Computed values

Formula & Space group & Case & Method & Theoretical Eg (direct) [eV] & experimental value \\
\hline
ordered LiGa0.5Al0.5O2(010) surface & C2/m, #12 & thickness t = 7.1 Å & HSE06@PBE & 4.339 & - \\
Si2N2O & Cmc21 & (110) surface, 4.7 Å film & PBE0@PBE & 5.812 & - \\
Mg3H2Cl4(100) surface & I4/mmm, #139 & thickness t = 10.9 Å & PBE+D3 & 4.279 & - \\
α-GeSe & Pnma, #62 & nanosheet, 4 ML & HSE06@PBE & 1.403 & GeSe (Pnma): smallest direct gap 1.52 eV (nanostructure, 4 layers, diffuse reflectance) \\
TiO2(B) & - & - & HSEsol & 4.563 & TiO2 (anatase, I41/amd): smallest direct gap 3.5 eV \\
gallium aluminum arsenide Ga2AlAs3 & Imm2, #44 & (100) surface, thickness t = 4.0 Å & HSE06@PBE & 2.628 & - \\
potassium mercury oxide K2HgO2 & I4/mmm, #139 & (100) surface, thickness t = 5.8 Å & PBE+D3(BJ) & 0.472 & - \\
gallium aluminum oxide GaAlO3 & R-3, #148 & (10-11) surface, thickness t = 8.1 Å & HSE06@PBE & 4.631 & GaAlO3 (alloy, R-3c): band gap 6.45 eV (film, XPS energy-loss onset) \\
K2RbCl3 & I4/mmm & (110) surface, 9.5 Å film & GGA-PBEsol & 4.897 & - \\
galena (PbS) & Fm-3m & - & HSE06 & 0.976 & smallest direct gap 0.41 eV (rocksalt, 300 K, direct) \\
ordered GeS0.5Se0.5 & P21/m, #11 & - & PBE0@PBE & 2.292 & GeS0.5Se0.5 (alloy, Pnma): smallest direct gap 1.38 eV (polarised absorption and photoreflectance) \\
gold sulfide Au2S3 & Fdd2, #43 & (010) surface, thickness t = 10.6 Å & GGA-PBEsol & 0.337 & - \\
Ba2HF3 & R3m, #160 & - & PBE0@PBE & 6.122 & - \\
Na2HCl & - & (11-20) slab, approx. thickness: 7 Å, orientation: {110} (parent cubic basis), substitution: Br for outermost Cl & HSEsol & 4.333 & - \\
TiSiO4(010) surface & Cmmm, #65 & thickness t = 9.5 Å & r²SCAN & 0.876 & - \\
yellow TlI & - & - & rev-vdW-DF2 & 2.008 & band gap 2.87 eV (single crystal, 2 K, polarised reflectance) \\
ordered In0.5Ga0.5S0.5Se0.5 & R3m, #160 & nanosheet, 3 ML & LDA (VWN) & 0.845 & - \\
delafossite CuInO2 & R-3m & (11-20) surface, 5.0 Å film & r²SCAN & 0.559 & - \\
ordered In0.5Ga0.5Se0.5Te0.5 & R3m, #160 & nanosheet, 4 ML & SCAN & 0.238 & - \\
ordered Mg0.5Cd0.5Te(11-20) surface & R3m, #160 & thickness t = 9.2 Å & GGA-PBEsol & 1.901 & - \\
SiSn & P63mc & (11-20) surface, 6.3 Å film, hydrogen-capped & HSE06@PBE & 2.929 & - \\
Ge & Cmcm & - & r²SCAN & 0.505 & - \\
rhombohedral Bi2Se3 & R-3m, #166 & nanosheet, number of layers: 1 & rev-vdW-DF2 & 1.294 & Bi2Se3 (tetradymite-type, 6 quintuple layers, R-3m): optical gap 0.5 eV (few layers, film, 6 layers, optical absorption) \\
SnGeSi4 & Imm2 & (010) surface, 8.1 Å film, hydrogen-capped & r²SCAN & 1.095 & - \\